Calculated properties

With r2SCAN, we obtain for orthorhombic TaIr [Pmma] a lattice constant a of 13.78 Å, a lattice constant b of 2.862 Å and a lattice constant c of 4.826 Å. Experiment gives it a = 13.661, b = 2.83, c = 4.803 Å (diffraction, on the paper's own axes).